Calculated properties

Pb5C3Ge2 (R3m), at 1 GPa
functional: DFT-PBE
atomic volume: 23.5 Å^3/atom

MoRu₁₁ (Pmm2)
functional: DFT-PBE
atomic volume: 13.9 Å^3/atom

LN-type zinc tin trioxide
functional: rigid-ion Morse (force field)
atomic volume: 11.0 Å^3/atom

zinc-blende GeC (F-43m), +1% biaxial strain in the (001) plane
functional: DFT-r2SCAN
atomic volume: 12.1 Å^3/atom

Au2GeO2 (C2/c)
functional: MACE-MPA-0 (machine-learned potential)
atomic volume: 16.4 Å^3/atom

gamma-CuI (F-43m)
functional: SevenNet-0+D3(BJ) (machine-learned potential)
atomic volume: 26.4 Å^3/atom
lab value: volume 27.74 Å³/atom (diffraction)

ordered SnSe₁.₂₅S₀.₇₅ (Cm), ε_[100] = +1%, uniaxial
functional: PET-OMat-S+D3(BJ) (machine-learned potential)
atomic volume: 25.1 Å^3/atom

cubic strontium tin oxide
functional: revTPSS
atomic volume: 13.7 Å^3/atom
lab value: SrSnO3 (Pnma): volume 13.13 Å³/atom (diffraction)

beta-YPS, (100) biaxial strain, ε = -1%
functional: SevenNet-l3i5 (machine-learned potential)
atomic volume: 13.3 Å^3/atom
lab value: unstrained Y2Si2O7 (C2/m): volume 12.91 Å³/atom (100 K, diffraction)

TaInCl₈ (P2)
functional: PBE+D3(BJ)
atomic volume: 27.6 Å^3/atom

Al₂Th₃ (P4/mbm), (001) biaxial strain, ε = +1.5%
functional: DFT-r2SCAN
atomic volume: 27.9 Å^3/atom

Cd2Hg3Se2Te3 (Imm2), -1.5% biaxial strain in the (001) plane
functional: DFT-PBEsol
atomic volume: 31.8 Å^3/atom

TaHf₄N₅ (I4/mmm)
functional: DFT-PBE
atomic volume: 11.5 Å^3/atom

CoRhRuTa (Pmmm)
functional: DFT-PBEsol
atomic volume: 13.4 Å^3/atom

chromium(III) nitride (I4/mmm), (001) biaxial strain, ε = -1%
functional: SevenNet-l3i5 (machine-learned potential)
atomic volume: 9.0 Å^3/atom
lab value: unstrained CrN (Fm-3m): volume 8.92 Å³/atom (diffraction)

KScHf2O6 (Amm2), at 2.5 GPa
functional: DFT-PBEsol
atomic volume: 13.3 Å^3/atom